Crystal & Space group & System & experiment & Theory & Remark & me* [m_0] \\
\hline
zirconium oxide sulfide & #216 & - & - & DFT (PBE) & doubtful & 0.48 \\
HfSnSi₂O₈ & #47 & - & - & mBJ & - & 0.39 \\
ordered W₀.₂₅Mo₀.₇₅S₂ & #187 & - & - & GFN1-xTB (tight binding) & doubtful: it relaxed to a cell whose proportions differ from the given one's by over 8% & 0.90 \\
ordered Sn₀.₂₅Si₀.₇₅O₂ & #12 & biaxial ε∥ = -0.5%, (100) plane & - & DFT (PBE) & - & 0.35 \\
B1 silver monochloride & - & biaxial ε∥ = +1%, (001) plane & unstrained AgCl (Fm-3m): electron mass = 0.3988 m_e (cyclotron resonance) & DFT (PBEsol) & - & 0.25 \\
SiGeP₂O & #4 & - & - & rSCAN & - & 0.43 \\
Zn₂RbAsS & #119 & - & - & mBJ+SOC & - & 0.18 \\
ordered HfS₁.₇₅Se₀.₂₅ & #156 & - & - & r²SCAN+D3(BJ) & - & 0.64 \\
10H-carborundum & #156 & - & SiC (alpha, wurtzite, P63mc): electron mass = 0.6 m_e (300 K) & TPSS & - & 0.47 \\
divanadium pentoxide & #55 & pressurized to 10 GPa & - & DFT (PBEsol) & doubtful & 0.84 \\
Ti₂CaSrO₆ & #99 & biaxial ε∥ = +3.6%, (001) plane & - & DFT (LDA) & - & 0.57 \\
scandium orthoaluminate & #155 & uniaxial [0001] strain of +2% & - & DFT (PBEsol) & - & 1.76 \\
yttrium monoaluminate & #148 & - & - & DFT (PBE) & doubtful & 2.13 \\
iron trigallide & #136 & biaxial ε∥ = -1.5%, (001) plane & - & DFT (PBE) & - & 0.92 \\
ordered Hf₀.₂₅Ti₀.₇₅O₂ & #12 & shear strain of +0.75% between the [100] and [010] directions & - & GFN1-xTB (tight binding) & doubtful & 1.30 \\
ordered Sn₂.₂₅Si₀.₇₅O₄ & #21 & - & - & DFT (PBEsol) & doubtful & 0.47 \\
CdPb₂Cl₆ & #156 & - & - & DFT (LDA) & - & 0.43 \\
lead metastannate & #99 & in the unit cell of PbTiO₃ & - & DFT (PBEsol) & - & 0.31 \\
ordered Hf₀.₅Ti₀.₅Cl₄ & #3 & - & - & DFT (PBE) & doubtful & 4.91 \\
BaSrTi2O6 & I4mm & -2.4% biaxial strain in the (001) plane & - & DFT (PBE) & - & 0.63 \\
Al₂GaN₃ & #71 & uniaxial ε_[100] = +1.6%, ε⊥ = 0 & - & DFT (LDA) & - & 0.37 \\
ordered W₀.₅Mo₀.₅Te₂ & #59 & uniaxial [001] strain of -0.75% & - & DFT (PBE) & doubtful & 0.54 \\
AgSc₂KS₄ & #10 & in the unit cell of KSc₂AgSe₄ & - & DFT (PBE) & doubtful & 0.64 \\
PbSi₂N₄ & #122 & - & - & mBJ & - & 0.30 \\